NiSi3P4 (I-42m): calculated and measured properties

Lattice constant a. Calculations give 5.141 Å with LDA, 5.206 Å with PBE, 5.164 Å with r2SCAN and 5.163 Å with PBEsol. Measurements give 5.155 Å (tetragonal famatinite type, 300 K, powder XRD) and 5.16 Å.